ordered W0.5Mo0.5Te2 in P21/m | PBE+D3(BJ) | volume 24.4 Å³/atom
AlGa3P4 in P-43m, -3% biaxial strain in the (001) plane | PBEsol | volume 19.5 Å³/atom
ordered Mo0.75W0.25S2 in Imm2, +1.5% uniaxial strain parallel to [001] | MACE-MPA-0+D3(BJ) (machine-learned potential) | volume 18.0 Å³/atom
Ba3HfTi2O9 in P4/mmm | SevenNet-l3i5 (machine-learned potential) | volume 13.7 Å³/atom
RuCuAl2 in Cmmm, -0.5% biaxial strain in the (100) plane | PBEsol | volume 13.0 Å³/atom
PdNi3Ge4 in Pm | LDA | volume 13.6 Å³/atom
Rb2PdC2 in P-3m1 | PET-OMAD-S+D3(BJ) (machine-learned potential) | volume 24.5 Å³/atom [measured: volume = 26.30 Å³/atom (diffraction)]
Al4P3As in Cm | PBEsol | volume 21.0 Å³/atom